Task: estimate the r2SCAN, harmonic result for tenorite (cupric oxide) (remark: without LO-TO splitting).
Answer: highest phonon wavenumber at q = 0 (without LO–TO splitting) 616 1/cm
Experimentally, it has a highest zone-centre phonon of 625 cm⁻¹ (monoclinic (tenorite), powder, 300 K, Raman spectroscopy).

Q: What does PBEsol+U give for chalcocyanite (copper(II) sulfate) (remark: of the electrons alone, at long wavelengths, on the crystal relaxed again in that, with a U of 7 eV on Cu)?
A: The optical index n is 1.94 and the birefringence Δn is 0.0579.
In the lab, it shows a refractive index of 1.733 (at 589 nm, 298 K).

Q: What does r2SCAN+rVV10 give for cesium manganese bromide (P63/mmc, No. 194)?
A: The single-crystal elastic constant C33 is 46.6 GPa, the single-crystal elastic constant C44 is 4.9 GPa and the single-crystal elastic constant C66 is 11.6 GPa.
In experiments on CsMnBr3 (P63/mmc), the C33 is 39.3 GPa (single crystal, 298 K, ultrasonic phase comparison) and the C44 is 2.9 GPa (single crystal, 298 K, ultrasonic phase comparison).

Q: What does PBE0 give for NiCO3 (R-3c)?
A: The V/N is 9 Å³/atom.
As measured, NiCO3 (R-3c) has a volume of 9.05 Å³/atom (diffraction).

Task: estimate the r²SCAN result for LiBH4 (Pnma).
Answer: enthalpy of formation -0.4 eV per atom
As measured, it has a formation enthalpy of -190 kJ/mol (at 298 K, by solution calorimetry).

Q: What does rVV10 give for zincblende copper iodide?
A: The longitudinal sound velocity is 3.28 km/s, the speed of sound (shear) is 1.57 km/s and the θD is 170 K.
When it is measured, the longitudinal speed of sound is 2.797 km/s (zincblende, single crystal, 300 K, Hill average of single-crystal constants, ultrasonic pulse) and the Debye temperature is 181 K (zincblende).

Q: What does GGA-PBEsol give for α-strontium metatantalate?
A: The lattice constant a is 11.039 angstrom, the lattice constant b is 7.623 angstrom and the c is 5.590 angstrom.
In the lab, SrTa2O6 (Pnma) shows a = 11.013, b = 7.632, c = 5.621 Å (diffraction, on the paper's own axes).

Q: What does HSE06+D3 give for columbite nickel niobate (remark: D3 may have made this false)?
A: The magnetic moment per atom is 0.2 Bohr magnetons per atom.

Task: estimate the vdW-DF-cx result for B11 TiAg.
Answer: enthalpy of formation -0.1 eV per atom
Experiment gives it a formation enthalpy of -3.199 kJ/mol (powder, direct synthesis calorimetry).

Q: What does BLYP give for magnesium silicide (Fm-3m, No. 225)?
A: The lattice constant a is 6.412 angstrom.
In the lab, Mg2Si (Fm-3m) shows a = 6.39 Å (β, cubic, precipitate phase in Al-Mg-Si alloys).

Q: What does LAK give for europium diselenide (I4/mcm, No. 140)?
A: The V/N is 28 Å³/atom.

Q: What does PBE+D3 give for rutile-type cobalt fluoride (remark: D3 may have made this false; in its own antiferromagnetic order)?
A: The magnetic moment per atom is 0.0 Bohr magnetons per atom.